HSE06 predicts that NbAlO4 (space group Cmmm) has a calculated smallest valence-to-conduction band gap at the same k-point of 2.878 eV.

LDA gives a sheet of SnPtS4 (space group P2/m) (2 layers) a calculated smallest valence-to-conduction band gap at the same k-point of 1.298 eV.

PBE0@PBE predicts that baddeleyite-type TaNO has a calculated smallest valence-to-conduction band gap at the same k-point of 4.175 eV. When it is measured, the smallest direct gap is 2.67 eV (powder, optical).

HSE06 gives the (110) surface of chalcopyrite ZnGeP2 (space group I-42d) (9.7 Å film) a calculated smallest valence-to-conduction band gap at the same k-point of 1.842 eV. Measurements on bulk ZnGeP2 (I-42d) find a smallest direct gap of 2.39 eV (300 K, reflectance spectra).

HSE06@PBE gives a 2D form of ZnSn3O4 (space group Amm2) (2 layers) a calculated smallest valence-to-conduction band gap at the same k-point of 2.465 eV.

r2SCAN gives a (11-20) slab of GaInNAs (space group P3m1) (3.7 Å film) a calculated smallest valence-to-conduction band gap at the same k-point of 2.171 eV.

r2SCAN+D3(BJ) gives Nb2O5 (space group Pmmn) a calculated smallest valence-to-conduction band gap at the same k-point of 3.420 eV. Experiment gives Nb2O5 (orthorhombic, Pbam) a band gap of 3.5 eV.

HSE06@PBE gives SnGeSe2 (space group Cmc21) a calculated smallest valence-to-conduction band gap at the same k-point of 0.539 eV.

optB88-vdW gives a 2D form of GeBiSbTe4 (space group R3m) (2 layers) a calculated smallest valence-to-conduction band gap at the same k-point of 0.571 eV. Measurements on bulk GeBiSbTe4 (trigonal, R-3m) find a band gap of 0.2 eV.

PBE gives a (11-20) slab of SnPbTe2 (space group R-3m) (4.5 Å film) a calculated smallest valence-to-conduction band gap at the same k-point of 1.056 eV.

HSE06@PBE gives a (1 1 0) slab of LiF (15.6 Å film) a calculated smallest valence-to-conduction band gap at the same k-point of 8.082 eV. Experiment gives bulk LiF (Fm-3m) a band gap of 13.6 eV (direct, at zone centre).

HSE06@PBE predicts that a (1 0 0) slab of alpha-CdSO4 (9.8 Å film) has a calculated smallest valence-to-conduction band gap at the same k-point of 5.207 eV.

HSE06 gives a (11-20) slab of ordered AlP0.5As0.5 (space group R3m) (13.9 Å film) a calculated smallest valence-to-conduction band gap at the same k-point of 1.989 eV.

LDA+U gives a (0 0 1) slab of tetragonal scheelite VBiO4 (5.8 Å film) a calculated smallest valence-to-conduction band gap at the same k-point of 2.791 eV.

HSEsol predicts that a (0 1 0) slab of ZnHg2Te3 (space group Imm2) (6.9 Å film) has a calculated smallest valence-to-conduction band gap at the same k-point of 1.599 eV.

PBE+D3(BJ) gives Bi2O2ClBr (space group P21/m) a calculated smallest valence-to-conduction band gap at the same k-point of 2.400 eV.

HSE06 gives a (10-10) slab of wurtzite LiCl (6.8 Å film) a calculated smallest valence-to-conduction band gap at the same k-point of 7.097 eV. Experimentally, bulk LiCl (NaCl structure, Fm-3m) has a band gap of 9.4 eV.

LDA gives a (0 1 0) slab of ordered Sc0.5In0.5N (space group Pmmn) (6.9 Å film) a calculated smallest valence-to-conduction band gap at the same k-point of 1.796 eV.

PBEsol gives BaSeO3 (space group P21/m) a calculated smallest valence-to-conduction band gap at the same k-point of 3.749 eV.

r2SCAN+D3(BJ) gives a sheet of In3GaSe4 (space group Pm) (2 layers) a calculated smallest valence-to-conduction band gap at the same k-point of 1.462 eV.

HSEsol predicts that β-Sn3N4 has a calculated smallest valence-to-conduction band gap at the same k-point of 1.297 eV. Measurements on Sn3N4 (Fd-3m) find a band gap of 1.6 eV (powder, soft X-ray absorption and emission spectroscopy).

PBE0@PBE predicts that a 2D form of rhombohedral WS2 (5 layers) has a calculated smallest valence-to-conduction band gap at the same k-point of 2.797 eV. Experiment gives bulk WS2 (3R, R3m) a smallest direct gap of 2.06 eV (77 K, A exciton transition energy, exciton binding not added).

PBE+D3(BJ) gives a 2D form of Ga3In3S2Se4 (space group Cm) (1 layer) a calculated smallest valence-to-conduction band gap at the same k-point of 1.722 eV.

HSE03 gives ordered Hf0.5Ti0.5O2 (space group Pmc21) a calculated smallest valence-to-conduction band gap at the same k-point of 4.356 eV.

HSE06+D3(BJ) predicts that a (1 1 0) slab of zinc blende SiC (9.2 Å film, hydrogen-capped) has a calculated smallest valence-to-conduction band gap at the same k-point of 2.979 eV. In experiments on bulk SiC (cubic, F-43m), the smallest direct gap is 6.0 eV (300 K).

HSE06 gives the (11-20) surface of ScGaN2 (space group P3m1) (5.1 Å film) a calculated smallest valence-to-conduction band gap at the same k-point of 2.597 eV.

r2SCAN gives a (1 0 0) slab of t-HfO2 (9.0 Å film) a calculated smallest valence-to-conduction band gap at the same k-point of 3.736 eV. In experiments on bulk HfO2 (monoclinic, P21/c), the smallest direct gap is 5.61 eV (powder, 300 K, diffuse reflectance).

PBE gives a (11-20) slab of ordered Hg0.5Zn0.5Se (space group P3m1) (8.3 Å film) a calculated smallest valence-to-conduction band gap at the same k-point of 1.312 eV.

HSE03 predicts that a (1 0 0) slab of Zn5S2Se2Te (space group Imm2) (4.0 Å film) has a calculated smallest valence-to-conduction band gap at the same k-point of 2.606 eV.

HSE06@PBE gives GaInPAs (space group P3m1) a calculated smallest valence-to-conduction band gap at the same k-point of 0.741 eV.

HSEsol predicts that a (1 1 0) slab of Ga4GeS8 (space group C2/m) (3.5 Å film) (remark: doubtful: the cells may differ in a second way, such as a distortion that only some of them made, so their differences needn't come from the stated change) has a calculated smallest valence-to-conduction band gap at the same k-point of 2.275 eV.

PBEsol gives the (111) surface of antifluorite Mg2Ge (space group Fm-3m) (3.7 Å film) a calculated smallest valence-to-conduction band gap at the same k-point of 0.644 eV. Experiment gives bulk Mg2Ge (antifluorite, Fm-3m) a smallest direct gap of 1.64 eV (E0 transition at k = 0, tentative assignment, electroreflectance).